crystal	symmetry	system	method	volume [Å³ per atom]	expt.
trigonal ZnPbSe2	P3m1, trigonal	-	DFT (LDA)	28.0	-
hexagonal WSeTe	P63mc, hexagonal	-	rev-vdW-DF2	23.6	-
cubic perovskite strontium hafnate	-	-	PET-OMAD-S (machine-learned potential)	13.7	-
B1 sodium bromide	-	(001) in-plane biaxial strain of -1.2%	LAK	25.1	unstrained NaBr (Fm-3m): volume 26.64 Å³/atom (diffraction)
Pb4CGe3	Amm2	-	DFT-PBEsol	27.9	-
tetragonal Al3Cu	P4/mmm, tetragonal	-	PBE+D3(BJ)	14.4	-
orthorhombic lead hafnate	Amm2, orthorhombic	(100) in-plane biaxial strain of +2.4%	MACE-MPA-0 (machine-learned potential)	15.1	unstrained PbHfO3 (Pbam): volume 14.10 Å³/atom (100 K, diffraction)
cubic RuHfPb2O6	Fm-3m, cubic	-	DFT-PBEsol	12.9	-
orthorhombic yttrium niobate	Cmmm, orthorhombic	under an applied pressure of 3 GPa	DFT-PBEsol	12.9	YNbO4 (C2/c) at ambient pressure: volume 12.22 Å³/atom (diffraction)
tetragonal Hf2CS2	I4/mmm, tetragonal	-	PBE+D3(BJ)	19.7	-
LaGaAs	I-4m2	-	PBE+D3(BJ)	23.3	-
hexagonal GaCrMn4O7	P63/mmc, hexagonal	-	PBE+U	12.7	-